First-principles data

[TPSS] orthorhombic MgGeN2, -1.5% biaxial strain in the (001) plane: me* = 0.23 m0
[GGA-PBE] HfTiO4 [P-421m] (remark: doubtful): me* = 3.47 m0
[vdW-DF] ScGe2SbSe5 [P3m1]: me* = 0.41 m0
[GGA-PBEsol] LaBiAl2O6 [No. 225]: me* = 0.24 m0
[GGA-PBEsol] TaNbO5 [No. 11], at 8 GPa: me* = 0.53 m0
[GGA-PBE] B-Nb2O5, -1% uniaxial strain along [010]: me* = 1.19 m0 [measured: Nb2O5 (α): electron mass = 4 m_e (oxygen-deficient, n-type, Seebeck effect)]
[LDA] MgZn4S4Se [No. 160], +0.75% uniaxial strain along [1-100]: me* = 0.16 m0
[PBE+U] SnSiO4 [No. 216]: me* = 0.47 m0
[GGA-PBE] smithsonite (ZnCO3) [No. 167], +3% biaxial strain in the (10-10) plane, other dimensions held: me* = 0.65 m0
[LDA] BeMg3Hg3Te7 [No. 160] (remark: doubtful: the gap is so narrow that the bands may be inverted): me* = 0.04 m0
[PBE+D3(BJ)] TeCrO6 [No. 6] (remark: doubtful): me* = 0.95 m0
[GGA-PBEsol] InGaZnO4 [No. 160], -2% biaxial strain in the (0001) plane: me* = 0.20 m0 [measured: unstrained InGaZnO4 (R-3m): electron mass = 0.2 m_e (Seebeck coefficient against carrier density)]
[GGA-PBE] Pb2TiSnO6 [No. 25], +1.5% biaxial strain in the (100) plane, other dimensions held: me* = 0.58 m0
[rVV10] h-BN [No. 194], +1.5% uniaxial strain along [1-100]: me* = 0.55 m0
[GGA-PBEsol] Pb2BiTaO6 [No. 38], +1% biaxial strain in the (001) plane: me* = 0.53 m0
[AM05] monoclinic ZrO2 [No. 14]: me* = 1.32 m0
[revTPSS] InAl3O6 [No. 146]: me* = 0.34 m0
[PBE+D4] Al2PAs [No. 160]: me* = 0.31 m0
[LDA] GeBi2Te4 [R-3m], +1% biaxial strain in the (0001) plane: me* = 0.12 m0
[AM05] SrMg2N2 [No. 99], -1% uniaxial strain along [100]: me* = 0.22 m0
[LDA] BiSeI [No. 62], +1.6% uniaxial strain along [010], other dimensions held: me* = 0.25 m0
[GGA-PBEsol] InGaScAlO6 [No. 8]: me* = 0.32 m0
[GGA-PBEsol] Be2Zn2S3Se [P3m1] (remark: doubtful): me* = 0.24 m0
[GGA-PBEsol] TiWO5 [No. 107] (remark: doubtful): me* = 0.35 m0
[r2SCAN+D3(BJ)] Al2Ge4O11 [No. 2], +1% uniaxial strain along [010], other dimensions held: me* = 0.44 m0
[GGA-PBE] In3AlP4 [Amm2]: me* = 0.08 m0
[r²SCAN] Ba3Si6N2O12 [No. 147], +2% uniaxial strain along [1-100], other dimensions held: me* = 0.50 m0
[r²SCAN] TaNb2PO10 [No. 6] (remark: doubtful): me* = 1.39 m0
[rSCAN] GaAl3B2As6 [No. 8], -1.5% biaxial strain in the (001) plane, other dimensions held: me* = 0.25 m0
[r2SCAN+rVV10] Pb2SeTe [No. 31]: me* = 0.16 m0
[LDA] AlBa2NbO6 [No. 123] (remark: doubtful: the gap is so narrow that the bands may be inverted): me* = 0.40 m0
[MS2] TaNb2VO10 [No. 6]: me* = 1.97 m0